First-principles data

C15 ZrZn₂ / PBEsol / resistivity at 300 K: 67.5 μΩ cm
Ba-I, under uniaxial strain of +2.4% in the [111] direction, other dimensions fixed / r2SCAN / resistivity at 300 K: 25.3 μΩ cm [experimental value: unstrained Ba (bcc, Im-3m): resistivity 34 μΩ cm (300 K)]
TaWRuC [P6̄m2] / PBEsol / resistivity at 300 K: 34.7 μΩ cm
CrB-type CaSi, +1.6% isotropic strain within the (001) plane / r2SCAN / resistivity at 300 K: 40.2 μΩ cm [experimental value: unstrained CaSi (Cmcm): resistivity 282 μΩ cm (polycrystal, 273 K)]
B2 RuGa, external pressure of 6 GPa / PBEsol / resistivity at 300 K: 9.8 μΩ cm
KAu₂ [P6/mmm] / r2SCAN / resistivity at 300 K: 12.3 μΩ cm
Cu3Au-type PtCu₃, +0.75% isotropic strain within the (111) plane / PBEsol (remark: doubtful) / resistivity at 300 K: 3.4 μΩ cm [experimental value: unstrained PtCu3 (ordered L1_2, Pm-3m): resistivity 2.7 μΩ cm (298 K, phonon part only, residual resistivity subtracted)]
Cu [Fm-3m], +2% uniaxial strain along [111] / PBEsol / resistivity at 300 K: 1.7 μΩ cm [experimental value: unstrained Cu (cubic, Fm-3m): resistivity 1.68 μΩ cm (293 K)]
IrO₂ [P4₂/mnm] / PBEsol / resistivity at 300 K: 8.0 μΩ cm [experimental value: resistivity 30 μΩ cm (295 K)]
ZrWN [P3m1] / PBEsol (remark: doubtful) / resistivity at 300 K: 18.8 μΩ cm
cubic TaC, +1% isotropic strain within the (001) plane / r2SCAN / resistivity at 300 K: 22.7 μΩ cm [experimental value: unstrained TaC (fcc, Fm-3m): resistivity 30 μΩ cm (293 K)]
Ti₂AlC MAX phase [P6₃/mmc], +1.5% isotropic strain within the (0001) plane / r2SCAN / resistivity at 300 K: 11.9 μΩ cm [experimental value: unstrained Ti2AlC (P63/mmc): resistivity 36 μΩ cm (295 K)]
TiTaGe₂ [P4mm] / PBEsol / resistivity at 300 K: 17.9 μΩ cm
ordered Hf₀.₅Ti₀.₅N [P4/mmm], superlattice, 1/1 stacking / r2SCAN / resistivity at 300 K: 24.4 μΩ cm
TiTaNb₂ [P4mm], keeping the TiTaMo₂ lattice / r2SCAN (remark: doubtful) / resistivity at 300 K: 39.6 μΩ cm
fluorite-type LaH₂ [Fm3̄m], +2% isotropic strain within the (001) plane / r2SCAN / resistivity at 300 K: 23.0 μΩ cm [experimental value: unstrained LaH2 (Fm-3m): resistivity 30 μΩ cm (295 K)]
TiWAlC [P6₃mc], keeping the TiWRuC lattice / PBEsol / resistivity at 300 K: 19.8 μΩ cm
InTe [Fm3̄m], -3% isotropic strain within the (111) plane / PBEsol / resistivity at 300 K: 16.8 μΩ cm
B2 RuAl [Pm-3m], +2.4% biaxial strain in the (001) plane / PBEsol / resistivity at 300 K: 7.4 μΩ cm [experimental value: unstrained RuAl (Pm-3m): resistivity 14.3 μΩ cm (polycrystal, 300 K, van der Pauw)]
hcp Zn / r2SCAN / resistivity at 300 K: 6.2 μΩ cm [experimental value: resistivity 5.99 μΩ cm (hexagonal, 300 K)]
AlB2-type MgB2 [P6/mmm] / PBEsol (remark: doubtful) / resistivity at 300 K: 5.8 μΩ cm [experimental value: resistivity 9.6 μΩ cm (polycrystal, 300 K)]
B2 ScCu / r2SCAN / resistivity at 300 K: 22.5 μΩ cm
cubic TiC, external pressure of 3 GPa / r2SCAN / resistivity at 300 K: 11.2 μΩ cm [experimental value: TiC (NaCl type, Fm-3m) at ambient pressure: resistivity 60 μΩ cm]
hcp Cd [P63/mmc], +0.8% uniaxial strain along [0001] / r2SCAN / resistivity at 300 K: 15.9 μΩ cm [experimental value: unstrained Cd (P63/mmc): resistivity 6.83 μΩ cm (273 K)]